First-principles data

Compound  Space group  Case  Theory  Result  experiment
19H-SiC  P3m1  +0.5% biaxial strain in the (10-10) plane  DFT (PBEsol)  theoretical bandgap energy 1.78 eV  unstrained SiC (4H, P63mc): band gap 3.2 eV (scanning tunnelling spectroscopy)
VIrSi  F-43m  -  DFT (r2SCAN)  average volume per atom 15.6 A^3/atom  -